First-principles data

With r2SCAN meta-GGA, we obtain for PbTc2O6 in P4/mmm, tetragonal a volume of 12.8 Å³/atom.
With DFT (PBE), we obtain for U4B15 in Amm2, orthorhombic a volume of 10.1 Å³/atom.
Calculations on Rb4Tl4ZnTe5 in I-4, tetragonal with r2SCAN+rVV10 yield a volume of 42.2 Å³/atom.
With r2SCANh, we obtain for FeSbO4 in I41md, tetragonal a volume of 10.9 Å³/atom.
With r2SCAN meta-GGA, we obtain for MnRhAs in P4/nmm, tetragonal a volume of 15.4 Å³/atom. Measurements on MnRhAs (P-62m) find a volume of 15.02 Å³/atom (diffraction).
Calculations on alpha-GeSe in Pnma with r2SCAN+rVV10 yield a volume of 23.7 Å³/atom. In the lab, it shows a volume of 22.91 Å³/atom (diffraction).
Calculations on Ca3Ir4Ge4 in I-43m, cubic with r2SCAN meta-GGA yield a volume of 19.8 Å³/atom.
With r2SCAN0, we obtain for AcAlF6 in R-3m, rhombohedral a volume of 12.0 Å³/atom.
With DFT (PBE), we obtain for K2MgTe2 in Ibam, orthorhombic a volume of 38.7 Å³/atom.
Calculations on FeOsF8 in C2/m, monoclinic with r2SCAN+U yield a volume of 13.1 Å³/atom.
With r2SCAN meta-GGA, we obtain for LiCa2In in Cmcm, orthorhombic a volume of 29.3 Å³/atom.
Calculations on KSiSb in P63mc, hexagonal with r2SCAN meta-GGA yield a volume of 31.2 Å³/atom.
With DFT (PBE), we obtain for AgAlSi2S6 in I-42d, tetragonal a volume of 22.8 Å³/atom.
Calculations on DyPd2Si in Pnma, orthorhombic with r2SCAN meta-GGA yield a volume of 17.4 Å³/atom.
Calculations on Lu5In3 in P63/mcm, hexagonal with r2SCAN meta-GGA yield a volume of 26.8 Å³/atom.
With r2SCAN meta-GGA, we obtain for Sr2PbO4-type Cd2SnO4 a volume of 12.7 Å³/atom. In experiments on it, the volume is 12.51 Å³/atom (diffraction).
With r2SCAN meta-GGA, we obtain for LaBe3As3 in P-31m, trigonal a volume of 19.3 Å³/atom.
With r2SCAN meta-GGA, we obtain for NaCu2Mo2Cl9 in P-6, hexagonal a volume of 23.6 Å³/atom.
Calculations on LiCo2Ga in Fm-3m, cubic with DFT (PBE) yield a volume of 11.4 Å³/atom.
Calculations on Ta3Te2Se4 in C2/m, monoclinic with vdW-DF-cx yield a volume of 22.6 Å³/atom.
Calculations on Cu2CdI4 in I-42m, tetragonal with r2SCAN+rVV10 yield a volume of 32.0 Å³/atom.
Calculations on Eu2FeP2 in Ibam, orthorhombic with r2SCAN meta-GGA yield a volume of 22.6 Å³/atom.
With r2SCAN+rVV10, we obtain for RbFeBeAs2 in P42/mmc a volume of 21.6 Å³/atom.
Calculations on Na2CdTiS4 in P2/c, monoclinic with r2SCAN+rVV10 yield a volume of 19.7 Å³/atom.